GGA-PBEsol run on Cr1 S4 Ti4 (I4/m, No. 87) finished: DOS within ~0.2 eV of EF = 0.494 states/eV per atom
r²SCAN run on titanium(III) chloride, ultrathin sheet, uniaxially strained by +1% along a shortest lattice vector finished: E_vac − E_VBM = 5.4 eV
PET-MAD-S 1.6 (machine-learned potential) run on face-centered cubic tantalum metal finished: volume per atom = 19 Å³/atom; vs experiment: Ta (P-421m): volume 18.41 Å³/atom (diffraction)
r²SCAN run on Au5 Mn1 (Pmmn, No. 59) finished: DOS within ~0.4 eV of EF = 0.305 states/eV per atom, spin polarisation in the vicinity of the Fermi level = -21.13 %, largest on-site spin moment = 4.230 μB